Ti2SiGeO8 in No. 44 ((001) biaxial strain, ε = -1%) was studied in r2SCAN, where its calculated band-gap energy equals 1.92 eV.
Al2HgSiO6 in No. 164 was studied in HSE06@PBE, where its calculated band-gap energy equals 1.83 eV.
Within HSE06, K2TaNbO6 (potassium tantalum niobium oxide) in No. 160 ((0001) in-plane biaxial strain of +4.5%, no out-of-plane cell relaxation) is found to have a calculated band-gap energy of 4.09 eV. In experiments on unstrained KTa0.5Nb0.5O3 (alloy), the band gap is 3.6 eV.
Within LDA, CuLaOSe in No. 129 is found to have a calculated band-gap energy of 1.60 eV. In the lab, CuLaOSe (P4/nmm) shows a band gap of 2.8 eV (powder, diffuse reflectance absorption edge).
Within HSE06@PBE, ordered Ge1.5Si1.5N4 in No. 146 (-2.4% uniaxial strain parallel to [0001]) is found to have a calculated band-gap energy of 4.59 eV.
Within PBE, Ta6CN2 in No. 149 is found to have a calculated band-gap energy of 0.00 eV.
NbTiCSi in No. 160 was studied in LDA, where its calculated band-gap energy equals 0.00 eV.
hexagonal La2O3 (-1% uniaxial strain parallel to [0001]) was studied in GW (G₀W₀@PBEsol), where its calculated band-gap energy equals 5.41 eV. In experiments on unstrained La2O3 (P-3m1), the band gap is 6.0 eV.